| Formula | Symmetry | Case | experimental value | Method | Remark | Result |
|---|---|---|---|---|---|---|
| rubidium aluminum telluride (RbAlTe₂) | I4/mcm, #140 | - | - | DFT-LDA | - | electron band mass 0.32 m_0 |
| V₂Fe intermetallic | Fmmm, #69 | - | - | DFT-LDA | - | density of states within about 0.2 eV of the Fermi energy 1.014 states/eV per atom; mean magnitude of the group velocity on the Fermi surface 3.480 10⁵ m/s; degree of spin polarisation around E_F 26.85 %; highest spin moment of any atom 1.285 Bohr magnetons |
| barium sulfide (BaS₃) | Aea2, #41 | - | - | r2SCAN meta-GGA | - | longest Ba bond length in the first coordination shell 3.553 Å |
| VFe3 | Pm-3m | -0.5% uniaxial strain along [111] | - | r²SCAN+SOC | doubtful | magnetic moment 1.19 μB per atom |
| Al₄Ga₂P₃Sb₃ | P4̄m2, #115 | - | - | PET-MAD-S 1.6+D3(BJ) (machine-learned potential) | without LO-TO splitting | maximum zone-center phonon frequency (no LO-TO splitting) 417 cm-1 |
| Au₂BaSiS₃Se | P1, #1 | - | - | r2SCAN meta-GGA | - | volume 25.6 Å^3/atom |
| magnesite (MgCO₃) | - | -4.5% uniaxial strain along [1-100] | unstrained MgCO3 (R-3c): highest zone-centre phonon = 1446 cm⁻¹ (single crystal, Raman) | r2SCAN meta-GGA | without LO-TO splitting | maximum zone-center phonon frequency (no LO-TO splitting) 1483 cm-1 |
| NaPtAgGe2 | I-4m2 | - | - | HSE06 hybrid DFT | - | density of states within about 0.2 eV of the Fermi energy 0.295 states/eV per atom; isotropic shear modulus μ (Hill approximation) 6.26 GPa; Young's modulus (Voigt–Reuss–Hill average) 18.26 GPa; Poisson's ratio from the Hill-averaged bulk and shear moduli 0.458; polycrystalline P-wave velocity 3.190 km s⁻¹; transverse wave speed c_T in a polycrystalline solid 0.886 km s⁻¹ |
| MgRuGa intermetallic | Pmmm, #47 | - | - | SOGGA | - | lowest Γ-point phonon frequency excluding acoustic modes (imaginary reported as negative) 143.1 cm-1 |
| WCu | P4/mmm | - | - | r2SCAN meta-GGA | - | volume 13.7 Å^3/atom |
| Y2InGaN4 | Amm2 | - | - | DFT (PBEsol) | - | lowest Γ-point phonon frequency excluding acoustic modes (imaginary reported as negative) 66.64 cm-1 |
| hafnium telluride (Hf₅Te) | C2/m, #12 | - | - | HSE06 hybrid DFT | - | volume 22.4 Å^3/atom |